Ag2CO3 (space group P21/m) (at 8 GPa) was studied in r²SCAN, where its elastic-constant Debye temperature T<sub>D</sub> equals 289.8 K.
Within LDA, GeSbTe<sub>3</sub> (space group R3m) (-0.8% [1-100] uniaxial strain) is found to have a near-Fermi-level density of states (DOS, window half-width ≈ 0.2 eV) of 0.533 states/eV per atom, an E<sub>strained</sub> − E<sub>unstrained</sub> of 0.199 meV atom⁻¹ and a uniaxial stress (+ tensile, − compressive) of -0.311 GPa.
beta-cristobalite SiO2 (space group I-42d) (+1.6% biaxial strain in the (001) plane, other dimensions held) was studied in HSE06, where its average nearest-neighbour interatomic distance equals 1.610 Å, its minimum first-shell distance around Si equals 1.610 Å and its longest center-to-vertex distance in the Si coordination polyhedron equals 1.610 Å.
ordered Ga<sub>0.75</sub>Al<sub>0.25</sub>As<sub>0.5</sub>Sb<sub>0.5</sub> (space group R3m) (-1% [1-100] uniaxial strain) was studied in LDA, where its V/N equals 25.0 Å³ per atom.
Li2SiSeS2 (space group Cc) was studied in LDA (remark: doubtful: it includes the strain energy of another functional's geometry), where its enthalpy of mixing ΔH<sub>mix</sub> from the Cc end members Li<sub>2</sub>SiSe<sub>3</sub> and Li<sub>2</sub>SiS<sub>3</sub> equals -8.107 meV atom⁻¹.
Within PBEsol+SOC, PtNi<sub>3</sub> (space group R-3m) (+4.5% shear deformation between [1-100] and [0001]) is found to have a total magnetic moment per atom of 0.56 μB per atom. Experiment gives unstrained Ni0.75Pt0.25 (alloy) a saturation moment per atom of 0.44 μB.
Within HSE06, In2PAs (space group C2/m) is found to have a calculated band gap of 0.00 eV.
CaMg<sub>5</sub>As<sub>4</sub> (space group P-3m1) was studied in r²SCAN, where its wavenumber of the lowest-lying optical phonon at the Brillouin zone centre (negative if imaginary) equals 62.81 cm⁻¹.
ordered Ga<sub>0.25</sub>Al<sub>0.75</sub>As<sub>0.5</sub>P<sub>0.25</sub>Sb<sub>0.25</sub> (space group Pm) was studied in r²SCAN, where its wavenumber of the lowest-lying optical phonon at the Brillouin zone centre (negative if imaginary) equals 59.21 cm⁻¹.
Within vdW-DF3-opt2, 15R-carborundum ((11-20) biaxial strain, ε = +1.6%) is found to have a calculated E<sub>g</sub>^dir of 3.159 eV. Experiment gives unstrained SiC (3C, F-43m) a smallest direct gap of 6.0 eV (298 K).
BaMg<sub>2</sub>Sb<sub>2</sub> (space group Fddd) was studied in LDA, where its V/N equals 31.3 Å³ per atom. As measured, BaMg2Sb2 (P-3m1) has a volume of 31.92 Å³/atom (diffraction).
Within LDA, Tl<sub>2</sub>HSBr (space group P4mm) (at the lattice parameters of Tl<sub>2</sub>HSI) is found to have a calculated E<sub>g</sub>^dir of 1.247 eV.
Within PBEsol, Mg<sub>6</sub>TeS<sub>4</sub>Se (space group Cm) is found to have a static dielectric constant κ of 7.5.
Na<sub>2</sub>ZnSiTe<sub>4</sub> (space group I-4) was studied in r²SCAN, where its V/N equals 32.9 Å³ per atom.
CsKSe (space group P4/nmm) was studied in r²SCAN, where its direction-averaged hole mass m<sub>h</sub> (harmonic mean) equals 1.741 mₑ.
Within MACE-MPA-0 (machine-learned potential), ordered TiTaSi<sub>0.25</sub>Ge<sub>0.75</sub> (space group Amm2) ((100) biaxial strain, ε = -1.2%) is found to have a wavenumber of the lowest-lying optical phonon at the Brillouin zone centre (negative if imaginary) of -50.31 cm⁻¹.
Within HSE06, Li3SeH (space group Pm-3m) is found to have a V/N of 12.0 Å³ per atom.
Within r²SCAN, ordered Sr<sub>1.5</sub>Ca<sub>0.5</sub>Zn (space group P4/mmm) is found to have an electrical resistivity at 300 K of 32.4 micro-ohm cm.
CaSn<sub>2</sub>Te<sub>3</sub> (space group P-3m1) was studied in PBEsol, where its V/N equals 31.5 Å³ per atom.
Within HSE06, Sc<sub>2</sub>TiC<sub>2</sub> (space group C2/c) (at the lattice parameters of Sc<sub>2</sub>VC<sub>2</sub>) is found to have a near-Fermi-level density of states (DOS, window half-width ≈ 0.2 eV) of 0.210 states/eV per atom.
Li<sub>3</sub>H<sub>3</sub>N<sub>2</sub> (space group Pm) was studied in DD-r2SCANH, where its calculated E<sub>g</sub>^dir equals 5.023 eV.
β-cristobalite-type germanium(IV) oxide (space group I-42d) (+1.2% [001] uniaxial strain) was studied in r2SCAN-L, where its calculated E<sub>g</sub>^dir equals 4.206 eV. Experimentally, unstrained GeO2 (rutile, P42/mnm) has a band gap of 4.6 eV.
Within PBEsol, ZnTeO4 (space group P2/c) (+3.6% biaxial strain in the (010) plane, other dimensions held) is found to have a wavenumber of the lowest-lying optical phonon at the Brillouin zone centre (negative if imaginary) of 85.70 cm⁻¹.
ordered AgCa<sub>0.5</sub>Sr<sub>0.5</sub>Cl<sub>3</sub> (space group R3) was studied in r²SCAN, where its density ρ equals 3.434 g/cm³, its average nearest-neighbour interatomic distance equals 2.713 Å, its lattice parameter along the a axis equals 6.984 Å, its cell length c equals 19.10 Å and its ⟨d⟩ from the Sr site to its 6 NNs equals 2.897 Å.